Simulation summary

Compound, Symmetry, Case, Functional, Result, measured
Sc3Ni6ZnIn2, Immm, -, HISS, computed bandgap energy 0.00 eV, -
rock-salt CdS, "Fm-3m, cubic", under uniaxial strain of -1% in the [111] direction, HSE06, computed minimum vertical band gap 2.547 eV, unstrained CdS (P63mc): band gap = 2.42 eV
Sc3Ti3W2Zn4, "I4/mmm, tetragonal", -, PET-OMat-S (machine-learned potential), formation energy per atom -0.10 eV atom⁻¹, -
CrTiCN, "R3m, rhombohedral", under 7.5 GPa pressure, r2SCAN, unit-cell parameter a 2.988 Å; lattice constant c 14.23 Å; theoretical density 5.701 g/cm3; mean nearest-neighbour distance 2.067 Å; mean Cr-site bond distance (CN = 6) 2.082 Å, -
MgCd2ZnO4, "P3m1, trigonal", -, PET-MAD-S 1.6 (machine-learned potential), lowest zone-center optical phonon frequency (negative if imaginary) 37.85 1/cm; orientation-averaged phonon thermal conductivity at 300 K 10.04 W/(m K); in-plane (⊥ c) lattice thermal conductivity at 300 K 12.38 W/(m K); κph ∥ c at 300 K 5.357 W/(m K); average lattice thermal conductivity of the isotopically pure crystal at 300 K 10.45 W/(m K), -
AuAsSe4, "P-1, triclinic", -, HSE06+D3(BJ), GH 10.42 GPa; isotropic Young's modulus in the Voigt–Reuss–Hill (VRH) scheme 26.68 GPa; highest Γ-point phonon frequency of the simulation cell 333.1 1/cm; Poisson's ratio from the Hill-averaged bulk and shear moduli 0.280, -
Nd2AuZnSi2, "P-6m2, hexagonal", -, PBEsol, DOS within ~0.2 eV of EF 2.815 states/eV per atom; spin polarization ratio near the Fermi energy 92.85 %; largest local spin magnetic moment μ_spin 3.331 μ_B, -
In2Ga2N3As, Pmm2, -, BEEF-vdW, volume 16.7 Å3/atom, -